Computed values

Compound  Symmetry  System  observed  Functional  Remark  Average volume per atom [A^3/atom]
AuCuO  Cmme  external pressure of 3 GPa  -  PET-OMat-S (machine-learned potential)  doubtful: it relaxed to a cell whose proportions differ from the given one's by over 8%  15
WCo2Al  Fm-3m  -  -  PBEsol  -  12
Cd4S2SeTe  P3m1  -  -  MACE-MPA-0 (machine-learned potential)  -  30
La2RuAlO6  P4/mmm  external pressure of 4 GPa  -  MACE-MPA-0 (machine-learned potential)  -  12
Ge3Sb4  Fd-3m  -  -  PBE  -  29
anti-CdCl2-type dicesium oxide  -  (0001) in-plane biaxial strain of +1.2%  unstrained Cs2O (R-3m): volume 33.10 Å³/atom (diffraction)  LDA  -  31
HfPtS2Se2  Pm  uniaxial [010] strain of -2%  -  PBE+D3(BJ)  -  21
boron nitride (BN)  Fmm2  (010) in-plane biaxial strain of -1.2%  unstrained BN (F-43m): volume 5.91 Å³/atom (diffraction)  LDA  -  8
rock-salt ZnO  Fm-3m  -1.6% biaxial strain in the (001) plane  unstrained ZnO (P63mc): volume 11.90 Å³/atom (298 K, diffraction)  PET-OMat-S (machine-learned potential)  -  10
LiZrPt2  Fm-3m  external pressure of 2 GPa  -  PBEsol  -  16
α-tin(II) oxide  -  -  volume 18.13 Å³/atom (296 K, diffraction)  LDA  -  17
dimolybdenum nitride (Mo2N)  R-3m  -  Mo2N (I41/amd): volume 11.76 Å³/atom (diffraction)  PBE+D3(BJ)  -  12
ZnPb3  Fm-3m  -  -  PBE  -  29
Na2AlBC2  P-6m2  at 6 GPa  -  LAK  -  12
Sn7Ge3Si2  P3m1  uniaxial [1-100] strain of -1.6%  -  PET-MAD-S 1.6+D3(BJ) (machine-learned potential)  -  29
Fe2CoNi2  R-3m  -  -  MACE-MPA-0 (machine-learned potential)  -  11